Calculated properties

Within rev-vdW-DF2, In3Se2S (#156) (remark: without LO-TO splitting) is found to have a highest phonon wavenumber at q = 0 (without LO–TO splitting) of 263 cm⁻¹. Experimentally, LiCl (Fm-3m) has a highest zone-centre phonon of 201 cm⁻¹ (film, far-infrared transmission). Within DFT-PBEsol, rock-salt LiCl (Fm-3m) (remark: without LO-TO splitting) is found to have a highest phonon wavenumber at q = 0 (without LO–TO splitting) of 209 cm⁻¹. Sc2Pt3Pd3 (Pmmm) was studied in SevenNet-l3i5 (machine-learned potential) (remark: without LO-TO splitting), where its highest phonon wavenumber at q = 0 (without LO–TO splitting) equals 260 cm⁻¹. Zn4STe3 (P3m1) was studied in DFT-PBEsol (remark: without LO-TO splitting), where its highest phonon wavenumber at q = 0 (without LO–TO splitting) equals 306 cm⁻¹. Within SevenNet-l3i5 (machine-learned potential), NbRhCu4 (#216) (remark: without LO-TO splitting) is found to have a highest phonon wavenumber at q = 0 (without LO–TO splitting) of 376 cm⁻¹. Zr8Co6PdPt (P2/m) was studied in EAM (force field) (remark: without LO-TO splitting), where its highest phonon wavenumber at q = 0 (without LO–TO splitting) equals 240 cm⁻¹. Sc3GaSe3S3 (#146) was studied in MACE-MPA-0 (machine-learned potential) (remark: without LO-TO splitting), where its highest phonon wavenumber at q = 0 (without LO–TO splitting) equals 274 cm⁻¹. Cd2WMoN4 (P-6m2) was studied in SevenNet-0 (machine-learned potential) (remark: doubtful: it relaxed to a cell whose proportions differ from the given one's by over 8%; without LO-TO splitting), where its highest phonon wavenumber at q = 0 (without LO–TO splitting) equals 719 cm⁻¹.